DFT results

## HfHgS₂ (space group R3̄m, No. 166)
r2SCAN results
V/N: 27.9 Å3/atom

## AcCsOSe (space group R3m, No. 160)
PBEsol results
V/N: 29.5 Å3/atom

## BiF₂SbSr₂Zn₂ (space group P4mm, No. 99)
r2SCAN results
V/N: 22.3 Å3/atom

## InGa2AlAsP3 (space group Cm)
r2SCAN results
V/N: 22.2 Å3/atom

## AlLaMgY (space group F4̄3m, No. 216)
LDA results
V/N: 25.1 Å3/atom

## Zn2HfO4 (space group Pbam)
PET-MAD-S 1.6 (machine-learned potential) results
V/N: 11.7 Å3/atom

## Cs₂Na₂STe (space group P4mm, No. 99)
PBEsol results
V/N: 34.1 Å3/atom

## Au₂LaZn₂ (space group I4/mmm, No. 139), uniaxial strain ε = +1% along [001]
r2SCAN results
V/N: 20.9 Å3/atom

## CsCl (space group P63/mmc)
r2SCAN results
V/N: 42.8 Å3/atom
observed: CsCl (Pm-3m): volume = 35.04 Å³/atom (diffraction)

## Cl₅K₂P (space group I4mm, No. 107)
r²SCAN+D3(BJ) results
V/N: 27.1 Å3/atom

## P₂SrZn₂ (space group P3̄m1, No. 164), P = 12 GPa
PET-MAD-S 1.6 (machine-learned potential) results
V/N: 17.9 Å3/atom

## BaCaCdS3 (space group Cmcm)
PBEsol results
V/N: 24.9 Å3/atom

## Hg4Se3S (space group Amm2)
N12 results
V/N: 30.2 Å3/atom

## PtS₃TeTi (space group P3m1, No. 156)
HSE06+D3(BJ) results
V/N: 19.7 Å3/atom

## Mo7Au (space group P4/mmm)
mBEEF results
V/N: 15.5 Å3/atom

## AlIn₇P₈ (space group F4̄3m, No. 216)
r2SCAN results
V/N: 25.0 Å3/atom